formula  symmetry  functional  volume [Å³ per atom]  measured
Mn2Hg15S3  C2/m  r²SCAN+rVV10  23.1  -
Cs3Sc2Br9  No. 166  r²SCAN+rVV10  33.2  -
Ca2Ni3Si6  No. 65  r2SCAN meta-GGA  15.5  -
Cs2PdTe2  No. 71  r2SCAN meta-GGA  39.0  -
PbBi2O6  No. 162  r²SCAN+rVV10  15.8  -
Sm2RuAl3  No. 166  DFT (PBE)  19.9  -
Ba2CoF6  Fm-3m  r2SCAN meta-GGA  14.9  -
Er3O3BrCl2  No. 12  DFT (PBE)  21.4  -
K2CdSnTe4  I-42m  r2SCAN meta-GGA  35.2  -
LiCrVTe3  No. 161  r²SCAN+rVV10  22.6  -
Cs2CoFeS4  No. 44  r²SCAN+rVV10  27.9  -
VAl  No. 65  r2SCAN meta-GGA  14.5  -
Sc2Al  No. 189  r2SCAN meta-GGA  21.8  -
KAlTiO4  P-3  r2SCAN meta-GGA  15.4  -
Li5Cu9S9  No. 156  r2SCAN meta-GGA  15.4  -
Ag2AuIn6  No. 139  DFT (PBEsol)  23.5  -
ZnMn3CrS5  No. 5  r2SCAN meta-GGA  20.8  -
Ba2Eu(BO3)2  No. 12  r2SCAN meta-GGA  14.6  -
CaNiAsH  No. 129  r2SCAN meta-GGA  15.0  -
Sn3O4  P21/c  r²SCAN+rVV10  16.0  -
KB3H3  No. 225  DFT (PBE)  12.7  volume 12.33 Å³/atom (diffraction)
Ni4PdO5  No. 87  r²SCAN+U  9.7  -
BeCO3 (beryllium carbonate)  No. 40  PBE0  10.4  -
Ba2LaBiO6  No. 225  DFT (PBEsol)  17.0  -